DFT results

* GaVGe2 [R3m], at 2 GPa: PBE+D3(BJ) a 2.794 Å, unit-cell edge length c 28.28 Å, mass per unit volume 6.928 g/cm³, ⟨d_NN⟩ 2.688 Å, d_min(Ge–first shell) 2.658 Å, longest Ge–X distance (X = first-shell neighbor) 3.184 Å
* trigonal iridium diselenide [P-3m1]: PBE+D3(BJ) E_f -0.26 eV/atom
* tetragonal PbZrSr2O6 [P4/mmm], keeping the Sr2TiPbO6 lattice: DFT (LDA) calculated energy band gap 1.37 eV
* trigonal Hg2Cd4S5Te [P3m1]: PET-MAD-S 1.6+D3(BJ) (machine-learned potential) E_f -0.61 eV/atom
* orthorhombic Pb4AuPdSb4 [C222]: MACE-MPA-0 (machine-learned potential) E_f -0.06 eV/atom
* orthorhombic AlGa2B2N5 [Imm2], under biaxial strain of -1.2% in the (001) plane: rVV10 longest Ga–X distance (X = first-shell neighbor) 1.945 Å, lattice strain perpendicular to the (001) planes 0.862 %
* 1T-tin diselenide [P-3m1], +0.5% strain applied along the [1-100] axis: B3PW91 calculated minimum direct band gap 1.793 eV; vs experiment: unstrained SnSe2 (CdI2 type (C6), P-3m1): smallest direct gap 1.62 eV (direct transition, optical absorption)
* tetragonal NiPdGe [P4/nmm]: TPSS D(E) averaged from about 0.2 eV below to about 0.2 eV above E_F 0.175 states/eV per atom
* nevskite (bismuth monoselenide): PBE+D3(BJ) E_f -0.33 eV/atom; vs experiment: formation enthalpy -46.1 kJ/mol, or -0.2389 eV/atom (298.15 K)
* tetragonal hafnium titanate [I-4m2]: DFT-PBEsol atomic volume 12.6 Å^3/atom
* Mn4SnP10 [R3m]: DFT-PBE maximum local spin moment 3.250 μ_B
* tetragonal BiScO2Se [I4mm]: MACE-MPA-0+D3(BJ) (machine-learned potential) lowest q = 0 optical phonon frequency ν_opt (minus sign if imaginary) 64.77 cm⁻¹
* rhombohedral Al2MgS2Se2 [R-3m], under biaxial strain of -2.4% in the (0001) plane: MACE-MPA-0+D3(BJ) (machine-learned potential) lowest q = 0 optical phonon frequency ν_opt (minus sign if imaginary) 44.55 cm⁻¹
* B1 hafnium nitride: DFT-PBE K_0 273 GPa; vs experiment: bulk modulus 306 GPa (rock salt)
* AlB3Sb2P2 [Pmm2]: PBE+D3(BJ) calculated energy band gap 0.00 eV
* trigonal ZrSi3C2Ge2 [P3m1]: DFT (r2SCAN) D(E) averaged from about 0.2 eV below to about 0.2 eV above E_F 0.250 states/eV per atom
* marcasite-type ruthenium diarsenide, under biaxial strain of +2% in the (001) plane: SevenNet-l3i5+D3(BJ) (machine-learned potential) lowest q = 0 optical phonon frequency ν_opt (minus sign if imaginary) 85.62 cm⁻¹
* Ti3C2F [P-4m2]: DFT-PBE atomic volume 11.7 Å^3/atom
* trigonal AgLiB2Si2 [P-3m1]: DFT-PBEsol (remark: doubtful: it includes the strain energy of another functional's geometry) E_f 0.15 eV/atom
* rock-salt lead(II) sulfide: DFT-PBEsol atomic volume 25.7 Å^3/atom; vs experiment: volume 26.15 Å³/atom (diffraction)
* rhombohedral CdMgS2 [R3m], under biaxial strain of -2% in the (0001) plane: DFT-PBEsol atomic volume 23.1 Å^3/atom
* Ag2Sn3 [P-3m1], -3% uniaxial strain along [11-20]: DFT-PBE a 4.708 Å, unit-cell edge length c 6.735 Å, mass per unit volume 7.547 g/cm³, ⟨d_NN⟩ 2.907 Å, d_min(Sn–first shell) 2.889 Å, longest Sn–X distance (X = first-shell neighbor) 3.729 Å
* cubic perovskite BTO, (111) plane strained biaxially by +2%, remaining dimensions unchanged: DFT (LDA) harmonic average of the effective mass of holes over crystal directions 1.176 m_e
* tetragonal NiCo2Fe2 [I4mm]: DFT-PBE D(E) averaged from about 0.2 eV below to about 0.2 eV above E_F 1.229 states/eV per atom, spin polarization P close to the Fermi level -75.77 %, maximum local spin moment 2.613 μ_B
* hexagonal RuHfN2 [P-6m2]: PW91 (remark: doubtful) ⟨v_F⟩ 2.657 10⁵ m/s
* monoclinic SnCuAg2 [Pm]: PET-MAD-S 1.6 (machine-learned potential) Hill-averaged shear modulus G_H 23.67 GPa, polycrystalline Young's modulus (Hill) 65.29 GPa
* rhombohedral Al5ScN6 [R3]: DFT-PBEsol atomic volume 11.0 Å^3/atom
* monoclinic Mo6WC7 [Cm], under biaxial strain of -2% in the (100) plane: DFT-PBE longest W–X distance (X = first-shell neighbor) 2.216 Å, lattice strain perpendicular to the (100) planes 1.051 %
* cubic gallium arsenide [Pa-3], keeping the InAs lattice: PET-OMAD-S (machine-learned potential) longitudinal sound speed in the polycrystalline material 3.496 km/s, isotropic aggregate V_S 2.371 km/s, Debye temperature from elastic wave velocities 261.1 K; vs experiment: unstrained GaAs (F-43m): longitudinal speed of sound 5.09 km/s (298 K), transverse speed of sound 3.35 km/s (300 K), Debye temperature 344 K (0 K)
* rhombohedral Al4CdAs4S [R3m]: DFT (LDA) average electron effective mass 0.12 m_e
* cubic Cr4GaCuS8 [F-43m]: DFT-PBE E_f -0.72 eV/atom
* tetragonal SnCdS2 [P4mm], under 0.5 GPa: DFT (LDA) ⟨v_F⟩ 4.559 10⁵ m/s